SnGe4Si (space group P3m1)
functional: PET-MAD-S 1.6 (machine-learned potential)
remark: without LO-TO splitting
highest optical phonon frequency at Γ: 378 cm-1

Sb4S3Se3 (space group Pm), neutral Se vacancy defect (Vac_Se) (site 6 of 6), cell size N_atoms = 40
functional: PBE+D3(BJ)
average outward relaxation of the first-neighbor shell around the defect: -0.256 angstrom
greatest distance moved by any host atom: 0.266 angstrom

Sn2Ge2SeTe3 (space group Pm), 2D form, 2 layers thick
functional: rev-vdW-DF2
mean nearest-neighbour (NN) spacing: 2.801 angstrom
thickness between the outermost atoms: 20.63 angstrom
average layer-to-layer distance: 11.88 angstrom

Ba2Mn2Bi2O (space group P6_3/mmc), Ga at the Mn position (Ga_Mn), x_Ga = 8.33%
functional: r2SCAN+rVV10
remark: not the ground state
DOS near EF (about ±0.4 eV): 0.122 states/eV per atom
degree of spin polarisation around EF: -46.51 %
net spin magnetization integrated over the cell: 53.92 Bohr magnetons
maximum local spin moment: 3.735 Bohr magnetons

MgZnO2(11-20) (space group P3m1), t_film = 9.9 Å
functional: PBE
valence band maximum below the vacuum level: 5.77 eV

Pb2ZrTiO6 (space group Amm2), (010) surface, 8.0 Å film
functional: LDA
calculated minimum vertical band gap: 2.581 eV

AgSe3 (space group Im-3m)
functional: revPBE+D3(BJ)
bulk modulus B0: 82 GPa

NaSrIn3P4 (space group P-43m), Pb substituting for Na, 1 in 4
functional: PET-OMat-S+D3(BJ) (machine-learned potential)
ΔE_sub: 2.34 eV

PtSeTe(11-20) (space group P3m1), t_film = 7.8 Å
functional: PBEsol
DOS near EF (about ±0.2 eV): 0.687 states/eV per atom

NaLi5P2 (space group P3m1), (11-20) surface, 4.3 Å film
functional: HSE06
calculated minimum vertical band gap: 1.198 eV

SnSi7 (space group P3m1)
functional: PBEsol
cell parameter a: 3.914 angstrom
cell parameter along the c axis: 13.01 angstrom

SnSi3O8 (space group Pmmm), Sb at the Si position (Sb_Si) (site 1 of 3), site fraction 1/9
functional: LDA
remark: doubtful: it includes the strain energy of another functional's geometry
ΔE_sub: 7.65 eV

FeB-type MnB (space group Pnma)
functional: PBE
DOS near EF (about ±0.2 eV): 0.539 states/eV per atom
degree of spin polarisation around EF: 28.51 %
maximum local spin moment: 1.871 Bohr magnetons

YRu2Si2(100) (space group I4/mmm), t_film = 4.1 Å
functional: PBEsol
work function φ: 4.44 eV

TiHfCN (space group R3m), neutral Hf vacancy, 64-atom cell
functional: r2SCAN
remark: doubtful
DOS near EF (about ±0.4 eV): 0.191 states/eV per atom

Pt3CuAl4 (space group R3), Sn substituting for Al (next to 1 Cu and 6 Pt), 6.25% Sn
functional: r2SCAN
cell parameter a: 6.903 angstrom
cell parameter along the c axis: 8.455 angstrom
⟨d⟩ from the doped site to its 7 NNs: 2.706 angstrom
relative change in volume per atom: 1.971 %

InGaS2 (space group P6_3mc), 2D form, 2 layers thick
functional: LDA
calculated E_gap: 1.27 eV

antifluorite Na2Se(110) (space group Fm-3m), t_film = 4.8 Å
functional: HSE06@PBE
electron affinity: 2.07 eV

MgSe2O5 (space group Pbcn)
functional: PBE
remark: doubtful: it includes the strain energy of another functional's geometry
heat of formation: -1.29 eV atom⁻¹

fcc Pd(001), t_film = 3.9 Å
functional: rVV10
remark: doubtful: it includes the strain energy of another functional's geometry
surface energy: 1.70 J/m²
lab value: Pd (fcc, Fm-3m): mean surface energy = 2.1 J/m²

SiGe (space group I-4m2)
functional: PBEsol
calculated largest gap near EF: 0.376 eV
calculated electronic gap between occupied and empty levels: 0.376 eV
lab value: Si0.5Ge0.5 (alloy, amorphous): optical gap = 1.45 eV (film, hydrogenated a-Si,Ge:H, about 50 at.% Ge, glow discharge, Tauc plot)

IrCuAl4 (space group I422), Ag at the Cu position (Ag_Cu), site fraction 1/4
functional: PBE
cell parameter a: 6.091 angstrom
cell parameter along the c axis: 5.101 angstrom
⟨d⟩ from the doped site to its 10 NNs: 2.682 angstrom
relative change in volume per atom: 2.045 %

In3PAsSb (space group Imm2)
functional: PBE
volume: 30.7 Å3/atom

Al4TaNb3O16 (space group Immm), neutral Al vacancy defect (Vac_Al) (site 2 of 2), vs. pure elements, 24 atoms/cell
functional: PBEsol
formation energy: 12.26 eV

NaYSeS (space group Cm)
functional: r2SCAN
heat of formation: -2.08 eV atom⁻¹

CdI2-type SnSe2, 2D form, layer count 1
functional: LDA
electron affinity: 5.55 eV
lab value: SnSe2 (P-3m1): electron affinity = 5.18 eV (n-type)

rock-salt PbTe (space group Fm-3m), Sb substituting for Pb, 1 in 16
functional: PBE
cell parameter a: 6.547 angstrom
⟨d⟩ from the doped site to its 6 NNs: 3.191 angstrom
relative change in volume per atom: -0.671 %

Ga3AsSb2 (space group P3m1), neutral Ga on the As site (Ga_As), cell size N_atoms = 24
functional: PBE
remark: doubtful
DOS near EF (about ±0.4 eV): 0.241 states/eV per atom

PbSi2Ge2C5 (space group R3m)
functional: PET-OMat-S (machine-learned potential)
volume: 12.7 Å3/atom

B20 FeSi, Mn at the Fe position (Mn_Fe), x_Mn = 25%
functional: r2SCAN
remark: doubtful: the moment doesn't fit the electron count, so bands are partly filled on this k-mesh
net spin magnetization integrated over the cell: 5.139 Bohr magnetons
maximum local spin moment: 2.391 Bohr magnetons

Sb2SeTe2 (space group P1)
functional: PBEsol0
calculated largest gap near EF: 0.971 eV
calculated electronic gap between occupied and empty levels: 0.971 eV
lab value: Sb2SeTe2 (R-3m): band gap = 0.34 eV (296 K, optical transmission)

α-CsPbCl3
functional: PBEsol
heat of formation: -1.54 eV atom⁻¹